First-principles data

crystal & space group & system & lab value & theory & remark & result \\
\hline
monoclinic SnCuLiSe₃ & Cm & - & - & HSE06 & - & calculated E_gap 0.9 eV \\
hexagonal Tl₁₄CaSr & P6̄m2 & - & - & PBEsol & - & PBEsol orientation-averaged coefficient of linear thermal expansion α at 300 K in the full quasiharmonic approximation 38.4 ×10⁻⁶ K⁻¹; PBEsol thermal expansion mode cancellation ratio −α_neg/α_pos at 300 K 0.0 %; PBEsol adiabatic pressure derivative of temperature (∂T/∂p)_S at 300 K 17.9 K/GPa \\
tetragonal GaZn₂LiO₄ & I4̄2m & - & - & HSE06 & - & cell volume per atom 11 Å^3/atom \\
tetragonal Ti₃ScAs₂ & I4mm & - & - & r²SCAN, from the optical spectrum & - & plasma frequency of the Drude term 3.44 eV \\
Y3HgInCl12 & Cm & - & - & r²SCAN+rVV10 with independent particles and HSE06's gap, at long wavelengths & - & static birefringence Δn (IPA) 0.099; static refractive index in the independent-particle approximation 1.83 \\
cubic BiSbO₃ & F4̄3m & - & - & r²SCAN, of the electrons alone, at long wavelengths & - & optical birefringence 0.000; n 2.190 \\
monoclinic KNaI₂O₆ & Pc & - & - & r2SCAN & - & low-frequency dielectric constant 8 \\
trigonal tin antimonide (SnSb) & P3̄m1 & wavelength: 633, thickness: 10 & - & r2SCAN & - & average 400–700 nm optical absorption per particle volume for a small spherical nanoparticle in water 6.1 μm² per μm³; average 700–1350 nm optical absorption per particle volume for a small spherical nanoparticle in water 1.3 μm² per μm³; imaginary part of the interband dielectric function averaged over 800–2500 nm 113.0 \\
HoBi2O4I & P4/mmm & - & volume 18.15 Å³/atom (diffraction) & r2SCAN & - & cell volume per atom 18 Å^3/atom \\
zabuyelite (Li2CO3) & C2/c & - & formation enthalpy -1215.9 kJ/mol (298 K) & HSE06+D3 & - & formation enthalpy -2.0 eV atom⁻¹ \\
rhombohedral AlIrCa₂ & R3m & - & - & isotropic Eliashberg theory in PBEsol & - & T_c (isotropic Migdal–Eliashberg) 0.4 K \\
triclinic Tl₃MoO₄(HSeO₃)·2H₂O & P1 & - & - & HSE06 & - & calculated E_gap 4.2 eV \\
trigonal BiLi₂Se₂Br & P3̄m1 & - & - & r2SCAN & - & cell volume per atom 23 Å^3/atom \\
Nd4N3S & Pm-3m & - & - & r²SCAN+rVV10 & 4f moments left out & net magnetization 0.0 μB/atom \\
RbLaO2 & R-3m & - & - & r2SCAN & - & ρ 5.38 g cm⁻³; decomposition energy (negative if stable) -102 meV/atom; energy of cohesion 5.42 eV atom⁻¹ \\
rhombohedral cadmium sulphide (CdS) & R3̄m & - & CdS (P63mc): formation enthalpy -144 kJ/mol, or -0.746 eV/atom (298 K) & HSE06+D3 & - & formation enthalpy -0.6 eV atom⁻¹ \\